DFT results

With revPBE, we obtain for ScSI (Pmmn, no. 59) (remark: it relaxed far from the starting structure) a cell volume per atom of 40.6 Å³ per atom.
With revPBE+D3, we obtain for cubic cobalt diselenide (Pa-3, no. 205) a cell volume per atom of 15.8 Å³ per atom. Experiment gives it a volume of 16.76 Å³/atom (diffraction).
With LAK, we obtain for sodium wolframate (Na2WO4) (Fd-3m, no. 227) a cell volume per atom of 13.3 Å³ per atom. As measured, it has a volume of 13.59 Å³/atom (298 K, diffraction).
With OFR2, we obtain for zinc-blende gallium(III) antimonide a cell volume per atom of 28.2 Å³ per atom.
Calculations on B11 TiAu (P4/nmm) with GGA-PBEsol yield a cell volume per atom of 16.4 Å³ per atom. In the lab, TiAu (Pm-3m) shows a volume of 17.23 Å³/atom (diffraction).
With r²SCAN, we obtain for NiAs-type AuSn a cell volume per atom of 23.0 Å³ per atom. Experimentally, it has a volume of 22.35 Å³/atom (diffraction).
Calculations on zinc-blende ZnS (F-43m) with B3LYP yield a cell volume per atom of 20.8 Å³ per atom. In the lab, it shows a volume of 19.09 Å³/atom (diffraction).
With PBE+D3, we obtain for scacchite (MnCl2) (R-3m) (remark: D3 may have made this false) a cell volume per atom of 22.3 Å³ per atom.
Calculations on Tl3AsSe3 (R3m) with HSE yield a cell volume per atom of 30.9 Å³ per atom. In the lab, Tl3AsSe3 (R3m) shows a volume of 28.50 Å³/atom (diffraction).
Calculations on pyrochlore Y2Ti2O7 (Fd-3m) with vdW-DF3-opt2 yield a cell volume per atom of 11.7 Å³ per atom. In experiments on Y2Ti2O7 (Fd-3m), the volume is 11.70 Å³/atom (293 K, diffraction).
Calculations on B2 caesium iodide with vdW-DF2 yield a cell volume per atom of 51.6 Å³ per atom. As measured, it has a volume of 47.62 Å³/atom (diffraction).
Calculations on K2ZnSn2Se6 (P4/ncc, no. 130) with HSE06+D3 yield a cell volume per atom of 28.1 Å³ per atom. When it is measured, the volume is 29.55 Å³/atom (293 K, diffraction).
With BEEF-vdW, we obtain for RbPb2Cl5 (P21/c) a cell volume per atom of 31.5 Å³ per atom.
With vdW-DF-cx, we obtain for dicesium chromate (Cs2CrO4) (Pnma, no. 62) a cell volume per atom of 20.9 Å³ per atom. Experimentally, Cs2CrO4 (Pnma) has a volume of 20.71 Å³/atom (diffraction).
With GGA-PBEsol, we obtain for α-beryllium dihydride (Ibam, no. 72) a cell volume per atom of 7.3 Å³ per atom. In experiments on it, the volume is 8.09 Å³/atom (diffraction).
Calculations on orthoferrite samarium ferrite with vdW-DF3-opt2 yield a cell volume per atom of 11.6 Å³ per atom. When SmFeO3 (Pnma) is measured, the volume is 11.64 Å³/atom (296 K, diffraction).